Computed values

[PET-OMat-S (machine-learned potential)] Nb4O5 (P42/nmc): volume per atom = 12.3 Å³ per atom [observed: volume = 11.83 Å³/atom (diffraction)]
[r²SCAN] Mn4Co3Ni (Amm2): polycrystalline Poisson's ratio ν (Hill average) = 0.401, polycrystalline longitudinal sound velocity = 6.414 km/s, transverse elastic wave velocity in the polycrystal = 2.612 km/s, ΘD (elastic) = 405.9 K
[r²SCAN] TiSiC2 (P63mc), uniaxially strained by +0.75% along [11-20]: average electron effective mass = 0.69 mₑ
[rev-vdW-DF2] ZrS2 (R-3m): E_form = -1.70 eV atom⁻¹ [observed: ZrS2 (hexagonal, P-3m1): formation enthalpy = -577.4 kJ/mol (298 K)]
[LDA] Sc2NiAl3 (R-3m): density of states within about 0.2 eV of the Fermi energy = 0.788 states/eV per atom
[GGA-PBEsol] Be2Zn3SSe4 (I-4m2): a-axis lattice constant = 3.790 Å, cell length c = 27.17 Å, density = 4.784 g/cm3, avg. NN distance rNN = 2.313 Å
[OFR2] MnRh2WO8 (Cmmm), -3.6% (100) biaxial strain, out-of-plane dimension fixed: density of states within about 0.4 eV of the Fermi energy = 0.365 states/eV per atom, electron spin polarization in an energy window around EF = 5.52 %, largest atomic spin magnetic moment = 2.500 μ_B
[HSE] Ca5Au4Pb (P4/mmm) (remark: doubtful: it includes the strain energy of another functional's geometry): E_form = -0.71 eV atom⁻¹
[SevenNet-l3i5 (machine-learned potential)] ordered CdBeSe0.5Te1.5 (P3m1): GH = 6.58 GPa, Hill-averaged Young's modulus = 18.74 GPa, C11 = 44.11 GPa, C12 = 41.96 GPa, C13 = 29.19 GPa, C33 = 91.90 GPa
[r²SCAN] Ag3CuRu2 (Amm2), -1.5% biaxial strain parallel to (001): density of states within about 0.2 eV of the Fermi energy = 0.688 states/eV per atom, electron spin polarization in an energy window around EF = -48.82 %, largest atomic spin magnetic moment = 1.856 μ_B, strain energy per atom = 5.439 meV per atom, avg. in-plane stress (+ = tension) = -3.680 GPa
[GGA-PBEsol] FePdPt2Ni4 (P-4m2), under 3 GPa: a-axis lattice constant = 3.637 Å, cell length c = 14.72 Å, density = 13.43 g/cm3, avg. NN distance rNN = 2.545 Å, minimum distance from Ni to its nearest neighbors = 2.522 Å, longest Ni bond length in the first coordination shell = 2.664 Å
[MACE-MPA-0 (machine-learned potential)] HfCr4Al3 (P4/mmm) (remark: without LO-TO splitting): highest phonon wavenumber at q = 0 (without LO–TO splitting) = 271 cm-1
[PBE+U] Ba3Ti2MnO9 (P63/mmc): calculated gap between occupied and unoccupied bands at the sampled k-points (may overestimate the band gap, reported as 0 below 0.1 eV) = 1.31 eV
[PET-OMat-S (machine-learned potential)] Y2Co4Si3P (P4mm), uniaxially strained by +2% along [110]: volume per atom = 14.6 Å³ per atom
[MS2] SnS (Pm-3m): E_form = -0.17 eV atom⁻¹ [observed: SnS (Pnma): formation enthalpy = -0.5182 eV/atom (298 K)]
[r2SCAN+rVV10] ZrNb4 (C2/m): density of states within about 0.2 eV of the Fermi energy = 1.490 states/eV per atom
[TASK] KGaTe2 (Cccm): hole conductivity effective mass (directional harmonic mean) = 1.048 mₑ
[HSE12s] A15 V3Sn (Pm-3n), -0.5% biaxial strain parallel to (111): volume per atom = 14.7 Å³ per atom [observed: unstrained V3Sn (Pm-3n): volume = 14.99 Å³/atom (diffraction)]
[HSE] Hf2MoSnTe6S2 (P2/m) (remark: doubtful: it includes the strain energy of another functional's geometry): E_form = -0.67 eV atom⁻¹
[r2SCAN+rVV10] ordered NbS1.5Te0.5, 2D sheet: density of states within about 0.2 eV of the Fermi energy = 0.761 states/eV per atom
[r²SCAN] MnRhAsO (Pmmn), parallel spins: total magnetic moment per atom = 1.16 μ_B/atom
[PET-OMAD-S (machine-learned potential)] Pb3Se4 (C2/m) (remark: without LO-TO splitting): highest phonon wavenumber at q = 0 (without LO–TO splitting) = 147 cm-1
[r²SCAN] Y2AuAg3 (P4mm): E_form = -0.50 eV atom⁻¹
[GGA-PBEsol] Al7PAs4Sb2 (R3m): GH = 36.14 GPa, Hill-averaged Young's modulus = 91.88 GPa, C11 = 121.2 GPa, C12 = 41.85 GPa, C13 = 35.84 GPa
[GGA-PBEsol] YZnSn2 (P4/nmm), uniaxially strained by +2.4% along [100]: volume per atom = 22.6 Å³ per atom
[r²SCAN] CoNi2V2O8 (Cmce): total magnetic moment per atom = 0.00 μ_B/atom
[PET-OMat-S (machine-learned potential)] ScHf2Fe9 (R-3m): E_form = -0.21 eV atom⁻¹
[r²SCAN] V5Ru4Co (P4/mmm): volume per atom = 13.2 Å³ per atom
[r²SCAN] Zr3W (Immm): density = 8.972 g/cm3, avg. NN distance rNN = 2.838 Å, a-axis lattice constant = 3.434 Å, b-axis lattice constant = 4.929 Å, cell length c = 10.01 Å, avg. NN distance at the Zr site (8 neighbors) = 3.085 Å
[r2SCAN+D3(BJ)] C10H16O5 (P1), under 2 GPa: softest optical mode frequency at q = 0 (negative if unstable) = 75.91 cm-1
[HSE] Mg2AgAlTe4 (I-42m), -1.5% biaxial strain in the (100) plane: calculated Eg = 2.65 eV
[r²SCAN] VCuTe2 (P21/m): density of states within about 0.2 eV of the Fermi energy = 0.238 states/eV per atom, electron spin polarization in an energy window around EF = 88.99 %, largest atomic spin magnetic moment = 2.148 μ_B